monoclinic Mg2Cd3Zn3S8 (space group No. 6) / HISS / theoretical widest gap near the Fermi level: 3.341 eV / theoretical gap between filled and empty levels: 3.341 eV
monoclinic WCl4 (space group No. 12), neutral chlorine self-interstitial (Cl_i), 40-site supercell / HSE06 hybrid DFT (remark: doubtful) / theoretical widest gap near the Fermi level: 0.819 eV
trigonal Pb4Sn2S3Te3 (space group No. 156), aluminum substituting for tin (Al_Sn) (next to 3 S and 3 Te), 1 in every 6 substituted / HSE06 hybrid DFT / theoretical widest gap near the Fermi level: 0.680 eV / theoretical gap between filled and empty levels: 0.000 eV
monoclinic Cd5S3Te2 (space group No. 8) / DFT-LDA / theoretical widest gap near the Fermi level: 0.254 eV / theoretical gap between filled and empty levels: 0.254 eV [experimental value: CdS0.6Te0.4 (alloy): optical gap 1.54 eV (film, direct allowed transition, Tauc plot)]
alpha-AgGaO2 / BLYP / theoretical widest gap near the Fermi level: 0.744 eV / theoretical gap between filled and empty levels: 0.744 eV [experimental value: band gap 2.4 eV (α)]
orthorhombic LiCN (space group No. 62) / r2SCAN meta-GGA / theoretical widest gap near the Fermi level: 6.200 eV / theoretical gap between filled and empty levels: 6.200 eV
triclinic CaGe2O5, rhodium substituting for germanium (Rh_Ge) (site 1 of 3), 1 in every 8 substituted / DSH / theoretical widest gap near the Fermi level: 4.226 eV / theoretical gap between filled and empty levels: 4.226 eV / net spin moment of the cell: 1 μB / largest spin moment on one atom: 0.592 μB
triclinic US2O9 (space group No. 2) / HSE06 hybrid DFT / theoretical widest gap near the Fermi level: 4.729 eV / theoretical gap between filled and empty levels: 4.729 eV
Ga3BP4 (space group Amm2), Al substituting for B, 1 in 4 / DD-r2SCANH / theoretical widest gap near the Fermi level: 1.897 eV / theoretical gap between filled and empty levels: 1.897 eV
monoclinic Ba6S5Te (space group No. 12) / HSEsol / theoretical widest gap near the Fermi level: 2.713 eV / theoretical gap between filled and empty levels: 2.713 eV
tetragonal Bi2OS2 (space group No. 129) / rVV10 / theoretical widest gap near the Fermi level: 1.005 eV / theoretical gap between filled and empty levels: 1.005 eV [experimental value: band gap 0.99 eV (tetragonal layered, CeOBiS2 type, powder, diffuse reflectance)]
zircon-type ScVO4, sodium substituting for vanadium (Na_V), 1 in every 8 substituted / GGA-PBEsol (remark: doubtful) / theoretical widest gap near the Fermi level: 1.835 eV [experimental value: undoped ScVO4 (I41/amd): optical gap 3.49 eV (77 K, lowest band of the luminescence excitation spectrum)]
rhombohedral GaS (space group No. 166), vanadium substituting for sulfur, with 7.14% vanadium / B1WC (remark: doubtful) / theoretical widest gap near the Fermi level: 0.970 eV [experimental value: GaS (3-layer polytype, R-3m): band gap 2.55 eV (film, room-temperature photoluminescence)]
gamma-Si3N4 (space group No. 227), palladium substituting for silicon (Pd_Si) (6-fold site), with 16.7% palladium / GFN1-xTB (tight binding) (remark: doubtful) / theoretical widest gap near the Fermi level: 1.372 eV [experimental value: undoped Si3N4 (cubic spinel, Fd-3m): band gap 4.8 eV (powder, soft X-ray absorption and emission spectroscopy)]
monoclinic Hg3Zn2Se5 (space group No. 8) / HSEsol / theoretical widest gap near the Fermi level: 0.256 eV / theoretical gap between filled and empty levels: 0.256 eV
W3Mo2S10, neutral sulfur vacancy (V_S) (site 4 of 5) in a sheet, 30-site supercell / HSE12s / theoretical widest gap near the Fermi level: 1.464 eV / theoretical gap between filled and empty levels: 1.464 eV